iridium (Ir) by DFT (LDA) -> density of states within about 0.4 eV of the Fermi energy 0.899 states/eV per atom
Al2BAs3 (space group I-4m2, No. 119), cell parameters taken from Al2BP3 by DFT-PBE -> theoretical minimum vertical band gap 0.700 eV
Al2NP (space group R3m, No. 160) by r²SCAN+rVV10 -> volume 14.9 Å3/atom
Nowotny–Juza LiMgAs by HSE03 -> theoretical minimum vertical band gap 2.336 eV
rock-salt AgCl (space group Fm-3m), at 2 GPa by DFT-r2SCAN -> theoretical minimum vertical band gap 3.657 eV [lab value: AgCl (Fm-3m) at ambient pressure: smallest direct gap 5.15 eV]
Ca3SiN (space group Pm-3m, No. 221), cell parameters taken from Ca3GeN by DFT-PBEsol -> density of states within about 0.2 eV of the Fermi energy 0.761 states/eV per atom, polarization-averaged intraband plasma energy 2.841 eV, bulk resistivity × MFP, directional mean 18.59 10⁻¹⁶ Ω m²
LaRhSi3 (space group I4mm, No. 107) by PET-MAD-S 1.6 (machine-learned potential) -> heat of formation -0.88 eV/atom
In2AlN2As (space group I-4m2, No. 119) by PET-OMAD-S (machine-learned potential) -> bulk modulus K 111 GPa
VTiNbN3 (space group I4mm, No. 107) by MACE-MPA-0 (machine-learned potential) -> volume 9.8 Å3/atom
L12 Pd3Ti (space group Pm-3m) by DFT-PBEsol -> polycrystalline Poisson's ratio ν (Hill average) 0.289, polycrystalline longitudinal sound velocity 5.718 km s⁻¹, transverse elastic wave velocity in the polycrystal 3.115 km s⁻¹, Debye characteristic temperature from elastic data 424.7 K
RuO2 (space group P42/mnm) by DFT-r2SCAN -> phonon-limited basal-plane resistivity at 300 K 31.01 uOhm cm, ρc (phonon-limited, 300 K) 36.68 uOhm cm, λ 0.654, average distance an electron travels between collisions at 300 K 5.514 nm [lab value: resistivity 50 μΩ cm (approximate value), resistivity 36 μΩ cm (along c, 295 K, AC four-probe)]
Ti3Pt (space group Pm-3n) by DFT-PBEsol -> lattice parameter a 4.979 angstrom, theoretical density 9.115 g/cm³, mean distance to the closest neighbouring atom 2.563 angstrom [lab value: a = 5.03 Å (consensus of five earlier reports)]
elemental sodium (Na) (space group R-3m, No. 166) by AM05 -> theoretical band gap 0.00 eV [lab value: Na (bcc, Im-3m): band gap 0 eV (a metal, no gap)]
RuNbN2 (space group P-6m2, No. 187) by DFT-PBE -> density of states within about 0.2 eV of the Fermi energy 0.920 states/eV per atom, mean magnitude of the group velocity on the Fermi surface 2.534 10⁵ m/s
hcp elemental cadmium, external pressure of 4 GPa by PBEsol+D3(BJ) -> theoretical band gap 0.00 eV [lab value: Cd (P63/mmc) at ambient pressure: band gap 0 eV (a metal, no gap)]
Zr2As2S (space group P-3m1, No. 164) by WC -> theoretical band gap 0.45 eV
CdZn2SSe2 (space group I-4m2, No. 119) by optB88-vdW -> direction-averaged hole mass mh (harmonic mean) 0.245 m0
zinc-blende beryllium telluride, external pressure of 6 GPa by GFN1-xTB (tight binding) -> volume 20.2 Å3/atom
rutile SnO2 (space group P42/mnm), +0.75% biaxial strain in the (001) plane by TPSS -> direction-averaged hole mass mh (harmonic mean) 1.424 m0, energy relative to the unstrained structure 1.109 meV/atom, average in-plane stress (tensile positive) 2.118 GPa
magnesite (magnesium carbonate) (space group R-3c, No. 167), -1% biaxial strain parallel to (0001) by DFT-PBEsol (remark: without LO-TO splitting) -> highest phonon wavenumber at q = 0 (without LO–TO splitting) 1457 1/cm [lab value: unstrained MgCO3 (R-3c): highest zone-centre phonon 1446 cm⁻¹ (single crystal, Raman)]
LiF (space group Fm-3m) by DFT (LDA) (remark: without LO-TO splitting) -> highest phonon wavenumber at q = 0 (without LO–TO splitting) 344 1/cm [lab value: highest zone-centre phonon 305.2 cm⁻¹]
Ta2MoB6 (space group R-3m, No. 166) by rSCAN -> density of states within about 0.4 eV of the Fermi energy 0.369 states/eV per atom
B3N2P (space group Imm2, No. 44) by PET-OMAD-S (machine-learned potential) -> bulk modulus K 265 GPa
magnesium tin nitride (MgSnN2) (space group R-3m, No. 166), cell parameters taken from MgGeN2 by HSE06@PBE -> theoretical minimum vertical band gap 5.051 eV [lab value: unstrained MgSnN2 (alloy, Fm-3m): band gap 2.3 eV]